Formula & Space group & System & observed & Theory & Average volume per atom [Å³ per atom] \\
\hline
SiGe$_2$C & P$\bar{4}$m2, No. 115 & +0.5% uniaxial strain along [100] & - & optB88-vdW & 17 \\
FeCoNi & P3m1, No. 156 & - & - & PBEsol & 11 \\
Cu$_6$InSn & P4/mmm, No. 123 & - & - & PBE+D3(BJ) & 14 \\
h-BN & P63/mmc & - & volume 9.04 Å³/atom (diffraction) & rVV10 & 9 \\
Fe$_5$Co$_4$Ni & P4/mmm, No. 123 & -0.5% biaxial strain in the (001) plane & - & PBEsol & 11 \\
CaSrTiZrO$_6$ & F$\bar{4}$3m, No. 216 & - & - & PBEsol & 13 \\
siderite (FeCO3) & R-3c & - & volume 9.76 Å³/atom (diffraction) & r2SCAN & 10 \\
Cs$_2$Ca$_2$Cl$_5$Br & Cmmm, No. 65 & - & - & PET-OMAD-S (machine-learned potential) & 31 \\